DFT results

Crystal & Space group & Theory & Remark & Result & experimental value \\
\hline
Co5Ga6 & Immm & r²SCAN+DMFT at 600 K with a fixed double counting, paramagnetic, with an assumed rate for phonons & with mostly assumed scattering & dc resistivity ρ at T = 600 K (DMFT) 56 micro-ohm cm; Seebeck coefficient S at T = 600 K from dynamical mean-field theory -6.4 uV/K & - \\
Ga$_{4}$SnSb$_{2}$Se & I$\bar{4}$2m & DFT-HSE06 & - & cell volume per atom 28 Å³/atom & - \\
BaPdS$_{2}$ & Cmcm & r²SCAN+rVV10 & - & K$_{0}$ 49 GPa & - \\
BaAl$_{2}$Ti$_{2}$O$_{8}$ & P$\bar{3}$ & DFT-HSE06 & - & calculated band gap 6.6 eV & - \\
Ba$_{4}$P$_{2}$O & P2$_{1}$/c & DFT-r2SCAN & - & cell volume per atom 32 Å³/atom & - \\
FeCo$_{3}$ & Pm$\bar{3}$m & r²SCAN, Reuss's bound at 300 K & - & r2SCAN-calculated K$_{Reuss}$ at room temperature 193.0 GPa & - \\
LiAgGa$_{2}$S$_{4}$ & I$\bar{4}$ & strained cells' stresses (r²SCAN) & - & longitudinal (P-wave) modulus fed into AMSET 88 GPa & - \\
La$_{2}$MgIrO$_{6}$ & P2$_{1}$/c & DFT-r2SCAN & - & maximum magnetic moment on an individual atom 0.45 μ_B; magnetic polarization J 0.00 T; energy by which FM order is favored over the best competing order -4 meV per magnetic atom & ordered moment 0.6 μB (for Ir, new refinement of earlier neutron powder data) \\
ZrSe5 & Cmcm & rev-vdW-DF2 & - & cell volume per atom 26 Å³/atom & - \\
La$_{2}$PoI$_{2}$ & P$\bar{3}$m1 & rev-vdW-DF2 & - & magnetic moment 0.0 μB/atom & - \\
double perovskite Sr$_{2}$CrTaO$_{6}$(1 1 0) surface & - & r²SCAN+U & - & γ$_{surf}$ 1.6 J m-2 & - \\
BiZr4Te3 & Pmmn & DFT-r2SCAN & - & G-modulus 28 GPa; Young modulus 67 GPa & - \\
La$_{2}$Ni$_{2}$Rh & Immm & DFT-r2SCAN & - & mass per unit volume 8.46 g/cm^3; ΔE vs. competing phases 51 meV atom⁻¹; atomization energy per atom 4.96 eV/atom; N(E$_{F}$) 0.85 per eV per atom & - \\
chalcopyrite ZnSiP2 & I-42d & DFT-HSE06 & - & calculated E$_{g}$ (direct) 1.96 eV & smallest direct gap 2.96 eV (298 K) \\
lead dioxide & Pnma & DFT-r2SCAN & - & magnetic moment 0.0 μB/atom & - \\
Y4AuTe3 & Cmmm & r²SCAN+rVV10 & - & G-modulus 31 GPa; Young modulus 79 GPa & - \\